First-principles data

r2SCAN gives CaKO8ReW in I4_1/a, No. 88 a volume of 14.9 Å³ per atom. r2SCAN predicts that Li5Sb4Si in C2/m, No. 12 has a volume of 20.4 Å³ per atom. r2SCAN gives ScHfZrN3 in I4mm a volume of 11.7 Å³ per atom. r2SCAN predicts that L12 Mg3Sn has a volume of 22.1 Å³ per atom. r2SCAN+rVV10 predicts that Al5Nb3O12 in Cmcm, No. 63 has a volume of 10.0 Å³ per atom. PBEsol gives C2TiW in R-3m, No. 166 a volume of 10.1 Å³ per atom. HSE06 predicts that Bi2ClDyO4 in P4/mmm, No. 123 has a volume of 16.7 Å³ per atom. When Bi2ClDyO4 (P4/mmm) is measured, the volume is 16.52 Å³/atom (diffraction). r2SCAN gives F9TiTl5 in Pmc2_1, No. 26 a volume of 19.2 Å³ per atom. r2SCAN predicts that BiTeY2 in R-3m, No. 166 has a volume of 30.5 Å³ per atom. HSE06 gives Ge2O6Sn in P-31m, No. 162 a volume of 10.1 Å³ per atom. HSE06+D3 gives monoclinic GaTe in C2/m a volume of 28.5 Å³ per atom. Experimentally, it has a volume of 29.94 Å³/atom (diffraction). r2SCAN predicts that O3ScY in P6_3cm, No. 185 has a volume of 13.4 Å³ per atom.